First-principles data

We ran vdW-DF3-opt1 on the point defect N_i× in NbVB (I4/mmm) (30-atom supercell, referenced to the pure elements) (remark: doubtful: it includes the strain energy of another functional's geometry) and found that its E_form is 0.28 eV. Measurements on UPS (P4/nmm) find a = 3.813, c = 7.981 Å (diffraction). When UPS (P4/nmm) is calculated with DFT-PBEsol, the unit-cell edge length a is 3.713 Å and the lattice constant c is 7.756 Å. We ran DFT-HSE06 on the point defect Se_I (site 2 of 4) in MoI3 (Pmmn) (1 of 24 replaced) (remark: doubtful: the cell may not be fully relaxed) and found that its largest atomic spin magnetic moment is 2.378 Bohr magnetons. When the point defect P_N (site 2 of 4) in ZrTi2N3 (P-3m1) (1 of 24 replaced) is calculated with r2SCAN+D3(BJ)-ATM (remark: doubtful: it includes the strain energy of another functional's geometry), the substitution energy E_sub is 3.58 eV. When C16N8H48BrCl3 (P1) is calculated with DFT-r2SCAN, the elastic Debye temperature θ_D is 336.4 K. When Pb6SnS7 (R-3) is calculated with DFT (LDA), the B_0 is 66 GPa. We ran HSEsol on a GaAlNAs(110) slab (P2221) (thickness t = 7.1 Å) (remark: doubtful: this k-mesh is coarse for a metal) and found that its IP is 5.41 eV. When the (11-20) surface of Ga3BN2P2 (P3m1) (6.7 Å film) is calculated with DFT-PBEsol, the conduction band minimum below the vacuum level is 4.11 eV. In the lab, undoped ZrO2 (phase not stated) shows a band gap of 5.8 eV (indirect). When Fe substituting for Zr in ZrO2 (Pca21) (1 in 8) is calculated with HISS, the computed largest energy gap near the Fermi level is 2.497 eV, the computed electronic gap between occupied and empty levels is 2.497 eV, the total spin magnetic moment of the cell is 4 Bohr magnetons and the largest atomic spin magnetic moment is 3.463 Bohr magnetons. We ran DFT-PBEsol on the point defect Bi_Ge in LaZrGe (I4/mmm) (1 of 10 replaced) and found that its substitution energy E_sub is 0.22 eV. When a Sr4ZnIn3(110) slab (P4/mmm) (thickness t = 11.1 Å) is calculated with DFT-r2SCAN, the vacuum work function is 2.78 eV. We ran DFT-HSE06 on a neutral C vacancy (site 1 of 2) in Hf6ZrC3N4 (C2/m) (42-atom cell, from the pure elements) (remark: doubtful: it includes the strain energy of another functional's geometry) and found that its E_form is 1.91 eV. When a sheet of Hf3S2Se3Te (Cm) (1 layer thick) is calculated with HSE06+D3, the mean nearest-neighbour distance is 2.611 Å, the thickness between the outermost atoms is 3.496 Å, the unit-cell edge length a is 3.740 Å and the b lattice parameter is 19.38 Å. We ran DFT-PBEsol on Sr2MoWO8 (I-4m2) and found that its enthalpy of formation is -2.63 eV per atom. We ran DFT-PBEsol on CsCuO (I4/mmm) and found that its B_0 is 27 GPa. When NiAs-type NiPo is calculated with DFT (LDA), the second-order elastic constant C13 is 82.93 GPa, the second-order elastic constant C33 is 144.3 GPa, the second-order elastic constant C44 is 44.46 GPa, the Hill-averaged Poisson ratio is 0.337, the longitudinal sound velocity v_l (polycrystalline) is 3.726 km/s and the polycrystalline shear wave velocity is 1.849 km/s. We ran DFT-r2SCAN on CaMgS2 (Cmcm) (remark: doubtful) and found that its directional harmonic mean hole mass ⟨1/m_h*⟩⁻¹ is 0.559 mₑ. When RaI3Br (P1) is calculated with PET-MAD-S 1.6 (machine-learned potential), the enthalpy of formation is -1.46 eV per atom. When a neutral Pd vacancy (next to 12 Pd) in Pd7Cu (Fm-3m) (32-atom cell) is calculated with DFT-r2SCAN (remark: doubtful), the D(E) averaged from about 0.4 eV below to about 0.4 eV above E_F is 1.284 states/eV per atom. When In3Ga2As2Sb3 (C2) is calculated with N12, the cell volume per atom is 29.5 Å³ per atom. When a neutral B interstitial in Mg4Au3Bi (R-3m) (32-atom cell, from the pure elements) is calculated with DFT-r2SCAN, the E_form is 2.19 eV. As measured, RuO2 (P42/mnm) has a = 4.52, c = 3.12 Å (C4 (rutile) type). We ran DFT-r2SCAN on RuO2 (P42/mnm) and found that its unit-cell edge length a is 4.480 Å and its lattice constant c is 3.106 Å. When a sheet of TaGeTe4 (Cmc21) (2-layer stack) is calculated with DFT (LDA), the D(E) averaged from about 0.2 eV below to about 0.2 eV above E_F is 0.463 states/eV per atom. When LaAu3Al3 (Pmmn) is calculated with DFT-r2SCAN, the D(E) averaged from about 0.4 eV below to about 0.4 eV above E_F is 0.388 states/eV per atom.